- pyrite platinum diphosphide: HSE03 calculated band gap 1.5 eV
- SrZrP₂O₈ [P3̄m1]: MACE-MPA-0+D3(BJ) (machine-learned potential) lowest zone-center optical phonon frequency (negative if imaginary) -69.65 cm-1
- fcc argon: MN15-L (remark: doubtful) hole effective mass mh* harmonically averaged over directions 3.435 m_0
- vanadium monoxide [F4̄3m]: MACE-MPA-0 (machine-learned potential) (remark: not the ground state) average volume per atom 12 Å³ per atom [lab value: VO (Fm-3m): volume 8.74 Å³/atom (diffraction)]
- PuSi2 [Cmmm]: DFT-r2SCAN heat of formation -0.6 eV/atom
- ordered In₀.₅Ga₀.₅Bi [Amm2]: DFT-PBEsol ρ_calc 7.236 g/cm³, mean nearest-neighbour (NN) spacing 2.787 Å, lattice parameter a 9.222 Å, b-axis length 9.199 Å, lattice constant c 13.04 Å
- ordered Sn₀.₁₂₅Si₀.₈₇₅ [I4̄2m], at the lattice parameters of GeSi₇: DFT-r2SCAN mean nearest-neighbour (NN) spacing 2.335 Å, mean distance between the tin site and the 4 closest atoms 2.514 Å
- YCrFeCoC [Pmmm], (001)-plane biaxial strain: -4.5%: PET-OMat-S (machine-learned potential) average volume per atom 12 Å³ per atom
- Li₅AgS₄ [C2/m]: DFT-HSE06 absorption edge at α = 10 μm⁻¹ 1.645 eV, R at 589 nm 37.45 %, real refractive index (589 nm) 2.126, optical constant k at λ = 589 nm 1.956, real refractive index (193 nm) 2.050, optical constant k at λ = 193 nm 0.760
- PdCu [P4/mmm], on the lattice of AuCu: DFT-r2SCAN density of states within about 0.2 eV of the Fermi energy 0.556 states/eV per atom, ⟨vF⟩ 5.448 10⁵ m/s
- Ag4SiCO6 [Pm]: MACE-MPA-0 (machine-learned potential) heat of formation -1.2 eV/atom
- Nb2CoNiSi2 [R-3m]: DFT-PBEsol average volume per atom 15 Å³ per atom